| Crystal | Space group | System | Functional | Remark | Highest zone-center phonon frequency [cm-1] | measured |
|---|---|---|---|---|---|---|
| K2NiF4-type Ca2SiO4 | I4/mmm | +2% biaxial strain in the (100) plane, other dimensions held | BEEF-vdW | without LO-TO splitting | 669 | - |
| rock-salt ScSe | - | (001)-plane biaxial strain: -1% | MACE-MPA-0 (machine-learned potential) | without LO-TO splitting | 210 | - |
| manganese telluride (MnTe) | F-43m | - | rev-vdW-DF2 | without LO-TO splitting | 182 | MnTe (F-43m): highest zone-centre phonon = 190 cm⁻¹ (film, 17 K, Raman scattering) |
| ordered CaAuP0.5Sb0.5 | P3m1 | under 3 GPa pressure | SevenNet-l3i5 (machine-learned potential) | without LO-TO splitting | 197 | - |
| Ta4CN | I-4m2 | - | GGA-PBEsol | without LO-TO splitting | 698 | - |
| intermetallic HfCrAg | P4/nmm | at the lattice parameters of HfNbAg | MACE-MPA-0 (machine-learned potential) | without LO-TO splitting | 137 | - |
| chromium iron cobalt germanide (CrFeCoGe) | F-43m | - | GGA-PBEsol | doubtful; without LO-TO splitting | 272 | - |
| cassiterite (SnO2) | - | (100)-plane biaxial strain: +1.5% | HSE | without LO-TO splitting | 763 | unstrained SnO2 (rutile, P42/mnm): highest zone-centre phonon = 782 cm⁻¹ (single crystal, B2g) |
| Ge2BiSbSe5 | Cm | - | PET-MAD-S 1.6 (machine-learned potential) | without LO-TO splitting | 204 | - |
| BeS2 | Pa-3 | - | GGA-PBEsol | without LO-TO splitting | 500 | - |
| magnesium titanium nitride (MgTiN2) | R-3m | - | GGA-PBEsol | without LO-TO splitting | 680 | - |
| HgCaC4N4S4 | I-4 | - | optB88-vdW | without LO-TO splitting | 2099 | - |
| ordered GaP0.8Sb0.2 | I-4 | - | PET-OMat-S (machine-learned potential) | without LO-TO splitting | 361 | - |
| KAg2YCl6 | R-3 | - | PET-MAD-S 1.6 (machine-learned potential) | without LO-TO splitting | 264 | - |
| ordered In0.25Al0.75P0.5Sb0.5 | R3m | - | GGA-PBEsol | without LO-TO splitting | 423 | - |
| sodium dysprosium sulfide (NaDyS2) | R-3m | (11-20)-plane biaxial strain: -2% | GGA-PBEsol | without LO-TO splitting | 272 | - |
| KYSeTe | R3m | - | r²SCAN | without LO-TO splitting | 198 | - |
| intermetallic Pd3Cd2 | I4/mmm | - | r²SCAN | without LO-TO splitting | 185 | - |
| ZrHfC2 | R3m | - | r²SCAN | without LO-TO splitting | 683 | - |
| SiO2 | C222_1 | +3% [001] uniaxial strain | GGA-PBEsol | without LO-TO splitting | 1229 | unstrained SiO2 (rutile (stishovite), P42/mnm): highest zone-centre phonon = 967 cm⁻¹ (Raman scattering) |
| intermetallic Hf2Ti3Pt | R-3m | - | r²SCAN | without LO-TO splitting | 365 | - |
| magnesium mercury telluride (MgHg2Te3) | P3m1 | - | r²SCAN | without LO-TO splitting | 248 | - |
| indium scandium aluminum arsenide (In2ScAlAs4) | R3m | - | r²SCAN | without LO-TO splitting | 359 | - |
| calcium tin fluoride (Ca2SnF8) | C2/m | applied [010]–[001] shear of +1.5% | GGA-PBEsol | without LO-TO splitting | 604 | - |
| ordered Mg0.4Hg0.2Zn0.4Se | R3m | +3% [11-20] uniaxial strain | PET-OMat-S+D3(BJ) (machine-learned potential) | without LO-TO splitting | 324 | - |
| PNO2F6 | Cmmm | under 0.5 GPa pressure | SevenNet-0+D3(BJ) (machine-learned potential) | without LO-TO splitting | 2470 | - |
| LiSi2P3 | Imm2 | - | HISS | without LO-TO splitting | 554 | - |
| intermetallic NiAgCu3 | Imm2 | (001)-plane biaxial strain: -3% | EAM (force field) | without LO-TO splitting | 265 | - |
| titanium ruthenium germanide (TiRu2Ge) | Fm-3m | - | PET-MAD-S 1.6 (machine-learned potential) | without LO-TO splitting | 234 | - |
| ordered In0.5Ga0.5P0.5Sb0.5 | R3m | - | r²SCAN | without LO-TO splitting | 345 | - |
| CsKIn2O2 | Cm | - | r²SCAN | without LO-TO splitting | 399 | - |
| strontium nickel bromide (SrNiBr6) | R-3m | - | PET-MAD-S 1.6 (machine-learned potential) | without LO-TO splitting | 274 | - |